Calculated properties

[DFT-r2SCAN] KB2O3F (P321): computed least direct gap = 6.41 eV
[DFT-HSE06] cubic Ag₂Se (Fd-3m): computed least direct gap = 3.41 eV; vs measured: Ag2Se (P212121): band gap = 0.2 eV (polycrystal)
[DFT-HSE06] rhombohedral HoInS₃ (R32) (remark: 4f levels left out): computed least direct gap = 2.32 eV
[DFT-HSE06] hexagonal CsLuS₂ (P6₃/mmc): computed least direct gap = 3.89 eV
[DFT-r2SCAN] CsCoS2 (Cmce): computed least direct gap = 0.29 eV
[DFT-HSE06] K3NaPt2As4 (Pmmn): computed least direct gap = 0.86 eV
[DFT-r2SCAN] Cs2Fe3As4 (Ibam): computed least direct gap = 0.32 eV
[r2SCAN+rVV10] rhombohedral TlIn(CN₂)₂ (R-3m): computed least direct gap = 2.39 eV
[DFT-HSE06] rhombohedral Na₃BO₃ (R-3c): computed least direct gap = 3.94 eV
[DFT-HSE06] tetragonal Na₂ZrWN₄ (I-4): computed least direct gap = 3.80 eV
[DFT-HSE06] monoclinic K₂(OH)Br (P2₁/m): computed least direct gap = 5.17 eV
[DFT-HSE06] cubic NaBa₂OsO₆ (Fm-3m): computed least direct gap = 0.88 eV, density = 6.81 g/cm³
[r2SCAN+rVV10] tetragonal CsFeWCl₇ (P4₂/mmc): computed least direct gap = 0.31 eV
[DFT-HSE06] Lu2MgO4 (Fd-3m): computed least direct gap = 5.44 eV
[DFT-HSE06] Si3B2C4S (I-4m2): computed least direct gap = 2.60 eV
[DFT-HSE06] monoclinic Lu₃GaO₆ (P2₁/c): computed least direct gap = 6.09 eV, density = 9.58 g/cm³
[r2SCAN0] cubic LiCl (F-43m): computed least direct gap = 8.50 eV, density = 1.74 g/cm³, energy above competing phases = 5 meV/atom; vs measured: LiCl (Fm-3m): band gap = 9.4 eV; LiCl (rock-salt, Fm-3m): density = 2.07 g/cm³
[DFT-HSE06] tetragonal LiMn₄AlAs₄ (I-42m): computed least direct gap = 1.46 eV
[DFT-r2SCAN] brownmillerite Sr₂MnGaO₅: computed least direct gap = 1.41 eV
[DFT-HSE06] orthorhombic LiVN₂ (Pna2₁): computed least direct gap = 2.68 eV
[DFT-HSE06] monoclinic CuAs₂F₇ (Cm): computed least direct gap = 3.93 eV
[DFT-HSE06] tetragonal Cs₂MgH₄ (I4/mmm): computed least direct gap = 2.62 eV
[DFT-HSE06] Li2OsNbO6 (R3): computed least direct gap = 2.14 eV, density = 6.41 g/cm³
[DFT-HSE06] SnClF (Pnma): computed least direct gap = 4.31 eV